First-principles data

- SnGeSi<sub>2</sub>O<sub>8</sub> (Imm2): GGA-PBEsol volume 9 Å3/atom
- PtReSe4 (P3m1), at 0.5 GPa: rev-vdW-DF2 volume 21 Å3/atom
- GaRu<sub>3</sub>C (Pm-3m): GGA-PBE density of states within about 0.2 eV of the Fermi energy 0.965 states/eV per atom, G<sub>VRH</sub> 124.5 GPa, Hill Young's modulus E<sub>H</sub> 319.9 GPa, elastic modulus C<sub>11</sub> 490.2 GPa, elastic modulus C<sub>12</sub> 126.2 GPa, elastic modulus C<sub>44</sub> 96.16 GPa
- Zr<sub>3</sub>O (R-3c): r2SCAN meta-GGA volume 18 Å3/atom; vs measured: volume = 17.83 Å³/atom (diffraction)
- In<sub>2</sub>AlP<sub>2</sub>As (Imm2), uniaxial [010] strain of -2%: MACE-MPA-0 (machine-learned potential) volume 25 Å3/atom
- InGa<sub>2</sub>AlO<sub>6</sub> (Cm): PBE0@PBE theoretical band gap 4.5 eV
- tetragonal SnO, +1.5% biaxial strain parallel to (001): optB88-vdW lowest zone-center optical phonon frequency (negative if imaginary) 92.45 cm⁻¹
- MgZnO<sub>2</sub> (R-3m), +1.5% biaxial strain parallel to (0001): SevenNet-l3i5 (machine-learned potential) volume 10 Å3/atom
- Cd<sub>4</sub>SSe<sub>2</sub>Te (P3m1), ordered, space group P3m1, 30% unlike pairs: GGA-PBEsol E − E(P3m1 order, 40% unlike pairs) 0.269 meV per atom
- chalcopyrite CuGaS<sub>2</sub>, initial symmetry I-42d: HSEsol theoretical direct band gap 1.888 eV; vs measured: band gap = 2.48 eV (chalcopyrite, polycrystal, 300 K, direct, photoacoustic spectroscopy)
- SnSi<sub>5</sub>C<sub>6</sub> (P3m1): GGA-PBEsol harmonic average of the effective mass of holes over crystal directions 0.608 m₀
- MgS (P6<sub>3</sub>mc): PBE+U theoretical direct band gap 3.486 eV
- ScAlO3 (Imma), on the lattice of LuAlO3: AM05 theoretical direct band gap 3.232 eV
- WMoS<sub>2</sub>Se<sub>2</sub> (P-6m2): PET-OMat-S+D3(BJ) (machine-learned potential) lowest zone-center optical phonon frequency (negative if imaginary) 24.28 cm⁻¹
- cubic perovskite CaFeO<sub>3</sub>: MACE-MPA-0 (machine-learned potential) volume 12 Å3/atom
- Zr2Te3 (R-3), +0.5% uniaxial strain along [0001]: GGA-PBEsol volume 27 Å3/atom
- AlB2-type YB2 (P6/mmm), +1.5% uniaxial strain along [1-100], other dimensions held: GGA-PBE density of states within about 0.2 eV of the Fermi energy 0.313 states/eV per atom, mean magnitude of the group velocity on the Fermi surface 6.138 10⁵ m/s
- HfPtSe<sub>4</sub> (C2/m), -1% biaxial strain parallel to (100): r2SCAN+rVV10 maximum first-shell bond length around selenium 2.661 angstrom, ε<sub>⊥</sub> (normal to the (100) plane) 0.871 %
- olivine-type Mg<sub>2</sub>SnS<sub>4</sub>: HSE06@PBE theoretical direct band gap 3.100 eV; vs measured: band gap = 2.05 eV (orthorhombic, approximate)
- CsSrI3 (Cm): DFT-LDA (remark: doubtful) harmonic average of the effective mass of holes over crystal directions 1.162 m₀
- K<sub>2</sub>NbBiO<sub>6</sub> (Fm-3m): revPBE volume 15 Å3/atom
- GaSe, 2D sheet: GGA-PBE (remark: without LO-TO splitting) highest Γ-point phonon frequency 294 cm⁻¹
- Ga<sub>2</sub>B<sub>3</sub>N<sub>3</sub>As<sub>2</sub> (Cm), at 2 gigapascals: GGA-PBE volume 11 Å3/atom
- Li<sub>2</sub>Ga<sub>2</sub>Se<sub>3</sub>S (Cm), +1% biaxial strain parallel to (001): GGA-PBEsol volume 22 Å3/atom